RbK2NaBr4 (space group P2/m, monoclinic) / rSCAN / average volume per atom 35.1 Å^3/atom
SrLaO4 (space group Cm, monoclinic) / HSEsol / average volume per atom 16.0 Å^3/atom
RbNbO3 (rubidium niobate) (space group R3m, rhombohedral) / MS-PBEl / average volume per atom 14.4 Å^3/atom; vs measured: RbNbO3 (P-1): volume = 17.24 Å³/atom (diffraction)
SrCa2As2 (space group P-3m1, trigonal) / hybrid DFT (HSE06) / average volume per atom 30.7 Å^3/atom
LiTaPtHg (space group F-43m, cubic) / DFT (PBEsol) / average volume per atom 15.7 Å^3/atom
SrCuSeF (space group P4/nmm, tetragonal), +2% uniaxial deformation along [110] / WC / average volume per atom 18.0 Å^3/atom; vs measured: unstrained SrCuSeF (P4/nmm): volume = 18.25 Å³/atom (diffraction)
K2Ag2ThS4 (space group C2/m, monoclinic), -0.8% uniaxial deformation along [100] / DFT (r2SCAN) / average volume per atom 25.2 Å^3/atom
Sc3C2 (space group P-3m1, trigonal), at a pressure of 10 GPa / DFT (r2SCAN) / average volume per atom 13.8 Å^3/atom
Sr2CuGe (space group Amm2) / DFT (r2SCAN) / average volume per atom 28.7 Å^3/atom
BaSiCl4F2 (space group I4/mmm) / MS-PBEl / average volume per atom 30.6 Å^3/atom
CaLu2S3 (space group P-3m1, trigonal) / DFT (PBEsol) / average volume per atom 19.8 Å^3/atom
alpha-bismuth iron oxide, biaxially strained by -2% in the (10-10) plane / DFT (r2SCAN) / average volume per atom 12.2 Å^3/atom; vs measured: unstrained BiFeO3 (R3c): volume = 12.36 Å³/atom (296 K, diffraction)
TiCuZn (space group P4mm, tetragonal) / DFT (r2SCAN) / average volume per atom 14.0 Å^3/atom
Mg2Ge (dimagnesium germanide) (space group P-62m, hexagonal) / PET-OMAD-S (machine-learned potential) / average volume per atom 19.8 Å^3/atom
Pd7Ag (space group Fm-3m) / MACE-MPA-0 (machine-learned potential) / average volume per atom 15.8 Å^3/atom
TaNi2Al (space group Fm-3m), +0.5% biaxial strain in the (001) plane / hybrid DFT (HSE06) / average volume per atom 13.1 Å^3/atom
Mo2IrRh (space group P4/mmm, tetragonal), biaxially strained by +1.6% in the (001) plane / MACE-MPA-0 (machine-learned potential) / average volume per atom 15.2 Å^3/atom
RbPbH2 (space group C2, monoclinic) / BEEF-vdW / average volume per atom 32.8 Å^3/atom
Sc3ZnAl3Si2 (space group P-62m) / PET-OMat-S (machine-learned potential) / average volume per atom 17.4 Å^3/atom
Sb2S2Se (space group R-3m, rhombohedral), at a pressure of 2 GPa / rev-vdW-DF2 / average volume per atom 24.1 Å^3/atom
RhPdZnAl (space group P4mm, tetragonal) / DFT (r2SCAN) / average volume per atom 13.6 Å^3/atom
NaCu3S2 (space group P-3m1, trigonal) / DFT (PBEsol) / average volume per atom 20.0 Å^3/atom
CaCuGaAl2 (space group I4mm, tetragonal) / DFT (PBEsol) / average volume per atom 18.2 Å^3/atom
BaMg4GeSi2 (space group P4/mmm) / WC / average volume per atom 22.7 Å^3/atom
IrRh2Te3S6 (space group C2/m) / HISS / average volume per atom 20.8 Å^3/atom
Ca3Pd2 (space group Immm) / AM05 / average volume per atom 24.9 Å^3/atom
LaInTe2 (space group R3m, rhombohedral), -1% uniaxial deformation along [11-20] / vdW-DF / average volume per atom 41.3 Å^3/atom
Ga2Al3As5 (space group Cm, monoclinic), -2.4% uniaxial deformation along [100] / SevenNet-0 (machine-learned potential) / average volume per atom 23.3 Å^3/atom
SmAg2In (space group I4/mmm, tetragonal) / DFT (r2SCAN) / average volume per atom 22.5 Å^3/atom; vs measured: SmAg2In (Fm-3m): volume = 21.45 Å³/atom (diffraction)
HfZrS2Te2 (space group P3m1, trigonal) / r²SCAN+rVV10 / average volume per atom 27.2 Å^3/atom
zinc-blende GaN (space group F-43m), +2.25% uniaxial strain along [111] / DFT (r2SCAN) / average volume per atom 11.6 Å^3/atom; vs measured: unstrained GaN (P63mc): volume = 11.52 Å³/atom (diffraction)
MgCdO2 (space group R-3m, rhombohedral) / mBEEF / average volume per atom 11.3 Å^3/atom